When Co2Cu3 [R-3m] is calculated with GGA-PBEsol, the elastic constant C13 is 109.6 GPa, the elastic constant C33 is 340.1 GPa, the elastic constant C44 is 62.81 GPa, the largest spin moment on one atom is 1.616 μB, the Poisson's ratio (Hill average) is 0.321 and the longitudinal speed of sound in a polycrystal is 5.641 km/s.

When W3VMn8 [P3m1] is calculated with GGA-PBEsol, the volume is 11.9 Å³/atom.

When wurtzite mercuric selenide is calculated with r²SCAN, the elastic constant C44 is 11.21 GPa, the Poisson's ratio (Hill average) is 0.377, the longitudinal speed of sound in a polycrystal is 2.935 km/s, the transverse speed of sound in a polycrystal is 1.304 km/s and the elastic Debye temperature is 141.5 K. In the lab, HgSe (F-43m) shows a Poisson's ratio of 0.361 (isotropic average of measured elastic constants) and a Debye temperature of 151 K (from elastic constants, 10 MHz pulse-echo elastic constants).

When C4H7N3Te2 [P21/c] is calculated with rMS-RPBEl (remark: doubtful: the cells may differ in a second way, such as a distortion that only some of them made, so their differences needn't come from the stated change), the hole mass (harmonic mean over directions) is 1.030 m_e.